According to r2SCAN, Hf2TiVO8 (Cm) (biaxial ε∥ = +1%, (100) plane) has a volume per atom of 13.2 A^3/atom. According to PET-MAD-S 1.6 (machine-learned potential), PdHf2 (Fm-3m) has a volume per atom of 21.8 A^3/atom. In experiments on PdHf2 (I4/mmm), the volume is 19.48 Å³/atom (diffraction). At the GFN1-xTB (tight binding) level, SiGe (P3m1) (+3.6% [11-20] uniaxial strain) shows a volume per atom of 23.4 A^3/atom. At the GFN1-xTB (tight binding) level, ω-columbium shows a volume per atom of 19.8 A^3/atom. In the lab, Nb (Im-3m) shows a volume of 17.98 Å³/atom (diffraction).